Calculated properties

crystal & symmetry & case & theory & remark & mean atomic volume [Å³ per atom] & experiment \\
\hline
LaAsP2 & C2/m & +3% biaxial strain in the (010) plane & PET-OMat-S (machine-learned potential) & - & 22.3 & - \\
TiTa$_2$HfSi$_4$ & Pmm2 & - & r²SCAN & - & 16.1 & - \\
TiGe$_3$O$_8$ & C2/m & - & r²SCAN & - & 9.6 & - \\
Fe2Co2Pd & I4mm & +1.5% biaxial strain in the (100) plane & EAM (force field) & - & 12.1 & - \\
A15 Ta3Au & Pm-3n & -0.75% biaxial strain in the (001) plane & LDA & - & 16.7 & unstrained Ta3Au (Pm-3n): volume 17.78 Å³/atom (diffraction) \\
MgO & Fm-3m & -0.8% biaxial strain in the (001) plane & PBE & - & 9.5 & unstrained MgO (Fm-3m): volume 9.31 Å³/atom (296 K, diffraction) \\
NbTiO$_4$ & I$\bar{4}$m2 & +1.2% biaxial strain in the (001) plane & PBEsol & - & 12.2 & - \\
SnSi$_3$O$_8$ & Immm & - & rigid-ion Morse (force field) & - & 9.3 & - \\
NbZrHf$_2$O$_8$ & Pmm2 & - & SevenNet-0 (machine-learned potential) & - & 11.3 & - \\
Pt3Zn3Sb2 & Pmm2 & - & PBEsol & - & 16.9 & - \\
MoTi$_4$N$_5$ & R$\bar{3}$m & +1.5% uniaxial strain along [0001] & PET-OMAD-S (machine-learned potential) & - & 9.4 & - \\
SnPbBa$_2$O$_6$ & Fm$\bar{3}$m & - & MACE-MPA-0+D3(BJ) (machine-learned potential) & - & 15.2 & - \\
Cd3SeTe2 & I-4m2 & -1.2% uniaxial strain along [100] & bond-order (force field) & - & 31.6 & - \\
rubidium hexafluorophosphate & R$\bar{3}$ & - & r2SCAN+D4 & - & 13.9 & - \\
CaCu5-type Cu$_5$Sr & - & -1% biaxial strain in the (0001) plane & PBEsol & - & 15.1 & unstrained Cu5Sr (P6/mmm): volume 16.21 Å³/atom (diffraction) \\
Ru$_9$WTa$_2$ & P4/mmm & +0.5% biaxial strain in the (001) plane & SevenNet-0 (machine-learned potential) & - & 14.9 & - \\
AuInO & Cmme & - & PBE+D3 & doubtful: it relaxed to a cell whose proportions differ from the given one's by over 8% & 21.4 & - \\
C15 V$_2$Ta & Fd$\bar{3}$m & +3.6% biaxial strain in the (001) plane & PET-OMAD-S (machine-learned potential) & - & 15.0 & unstrained V2Ta (Fd-3m): volume 15.29 Å³/atom (diffraction) \\
hafnium zirconate & R$\bar{3}$m & - & PBE & - & 11.0 & - \\
CuGaI4 & I-4 & +2.25% biaxial strain in the (001) plane & PET-OMAD-S (machine-learned potential) & - & 36.1 & unstrained CuGaI4 (I-4): volume 35.91 Å³/atom (diffraction) \\
YHF & F$\bar{4}$3m & at 12 GPa & PBE & - & 12.0 & - \\
TaLi$_5$O$_5$ & C2/m & - & PBE & - & 9.9 & - \\
Pt$_3$NaB & P6/mmm & - & PBE & - & 15.1 & volume 14.67 Å³/atom (diffraction) \\
GaInO$_3$ & I4/mcm & at 5 GPa & PBEsol & - & 10.5 & GaInO3 (P63/mmc) at ambient pressure: volume 11.42 Å³/atom (diffraction) \\
TiZrBa$_2$O$_6$ & P4/mmm & started as P4/mmm & rigid-ion Morse (force field) & - & 13.9 & - \\
lead zirconate titanate 50/50 & P4/mmm & - & PBE & - & 13.6 & - \\
Cu & Fm-3m & - & PBEsol & - & 11.3 & volume 11.60 Å³/atom (diffraction) \\
GaBNAs & P-6m2 & - & LDA & - & 15.4 & - \\
Sn$_2$Si$_3$ & Cm & - & LDA & - & 25.1 & - \\
Cd$_3$STe$_2$ & Cm & at 2 GPa & PET-MAD-S 1.6+D3(BJ) (machine-learned potential) & - & 29.9 & - \\
PtCu & P4/mmm & at 9 GPa & PBEsol & - & 12.8 & - \\
Si7C6Ge & R3m & at 1.5 GPa & GFN1-xTB (tight binding) & - & 12.9 & - \\